DFT results

| formula | symmetry | functional | remark | formation energy [eV/atom] | observed |
|---|---|---|---|---|---|
| beta-SnF2 | P212121 | PET-MAD-S 1.6 (machine-learned potential) | - | -2.41 | SnF2 (C2/c): formation enthalpy = -648.5 kJ/mol (298.15 K) |
| SiSe2 | #152 | DFT-PBEsol | - | -0.30 | SiSe2 (Ibam): formation enthalpy = -180 kJ/mol (298 K, thermochemical tables) |
| GaSb | - | DFT-PBE | - | -0.16 | formation enthalpy = -41.8 kJ/mol (298 K) |
| TiVSi4 | Amm2 | DFT-PBEsol | doubtful: it includes the strain energy of another functional's geometry | -0.51 | - |